WC predicts that orthorhombic V2Ni2PtPd [Pmm2] (-1% biaxial strain in the (100) plane) has a theoretical Eg of 0.00 eV.

HSE predicts that irarsite (IrAsS) [P2_13] has a theoretical Eg of 2.48 eV.

HSE gives Mg2Zn3S2Te3 [Imm2] a theoretical Eg of 1.90 eV.

TASK predicts that wurtzite AlN (+4.5% shear strain between [1-100] and [11-20]) has a theoretical Eg of 5.97 eV. As measured, unstrained AlN (wurtzite, P63mc) has a band gap of 6.2 eV (298 K).

GGA-PBEsol gives orthorhombic Ti4Mo3Ir [Pmmm] a theoretical Eg of 0.00 eV.

PBEsol0 predicts that trigonal InMnGaF6 [P312] has a theoretical Eg of 5.10 eV.

vdW-DF-cx+U gives rhombohedral LiFeHf2O6 [R3] a theoretical Eg of 2.49 eV.

HSE gives tetragonal Ba2OTe [P4/nmm] a theoretical Eg of 2.66 eV. In experiments on it, the optical gap is 2.93 eV (for light polarised perpendicular to c, at an unstated temperature, by optical absorption, on a thin flake of a single crystal).

GGA-PBEsol gives hexagonal LaNi3Cu2 [P6/mmm] (+1.2% biaxial strain in the (0001) plane) a theoretical Eg of 0.00 eV. Measurements on unstrained LaNi3Cu2 (Haucke compound, P6/mmm) find a band gap of 0 eV (a metal, no gap).

LDA gives antiperovskite Sr3NBi (remark: doubtful: the gap is so narrow that the bands may be crossed or inverted) a theoretical Eg of 0.13 eV. In experiments on Sr3NBi (Pm-3m), the band gap is 0.89 eV (powder, diffuse reflectance).

LDA predicts that cubic KTaO3 (+2% uniaxial strain along [111]) has a theoretical Eg of 2.06 eV. In experiments on unstrained KTaO3 (perovskite, Pm-3m), the band gap is 3.6 eV.

SOGGA11-X predicts that orthorhombic In2GaAl3As6 [C222] (on the lattice of In2GaAl3Sb6) has a theoretical Eg of 1.12 eV.

PBEsol+DMFT gives XA-type Mn2FeAl (on the lattice of Mn2FeGa) a theoretical Eg of 0.00 eV.

HSEsol predicts that tetragonal ScZrBi [P4/nmm] has a theoretical Eg of 0.00 eV.

HSE gives rhombohedral In5PAsSb3 [R3m] a theoretical Eg of 0.00 eV.

HSE gives rhombohedral TaNbV2C3 [R3m] a theoretical Eg of 0.00 eV.

evGW0@r2SCAN gives rhombohedral ordered Cd0.5Zn0.5Te [R3m] a theoretical Eg of 1.94 eV.

DSH predicts that 15R-ZnS [R3m] (-4.5% uniaxial strain along [1-100], other dimensions held) has a theoretical Eg of 4.06 eV. As measured, unstrained ZnS (β, zincblende, F-43m) has a band gap of 3.84 eV.

evGW0@r2SCAN gives orthorhombic ordered Al0.75In0.25O [Amm2] a theoretical Eg of 3.82 eV.

r²SCAN gives monoclinic Ag2Al [C2/m] a theoretical Eg of 0.00 eV.

GGA-PBEsol predicts that rhombohedral LaMnCo2 [R-3m] has a theoretical Eg of 0.00 eV.

HSE gives trigonal SnGeTe3 [P-31m] a theoretical Eg of 0.00 eV.

r2SCAN+rVV10 gives tetragonal Sc2Ge [P4/nmm] a theoretical Eg of 0.00 eV.

r²SCAN predicts that tetragonal Li2InGaSe4 [I-4] (on the lattice of Li2InGaS4) has a theoretical Eg of 2.79 eV.

HSE predicts that tetragonal TiMoRu [P4/nmm] has a theoretical Eg of 0.00 eV.

HSE predicts that hexagonal ScHf2B6 [P6/mmm] has a theoretical Eg of 0.00 eV.

GLLB-SC predicts that orthorhombic B4P2AsSb [Amm2] (at 10 GPa) has a theoretical Eg of 0.87 eV.

HSE predicts that trigonal InGa5Sb6 [P3m1] (-1% biaxial strain in the (10-10) plane) has a theoretical Eg of 0.37 eV.

optB88-vdW predicts that ZrSn2Te6 [P-31m] has a theoretical Eg of 0.00 eV.

HSE12s predicts that orthorhombic In3AlPSb3 [Amm2] has a theoretical Eg of 0.44 eV.

HSEsol predicts that orthorhombic Ta2NbTiN4 [Pmm2] (on the lattice of Ta2NbVN4) has a theoretical Eg of 0.00 eV.

mBJ gives cubic ordered Sn0.125Si0.875C [F-43m] a theoretical Eg of 2.17 eV.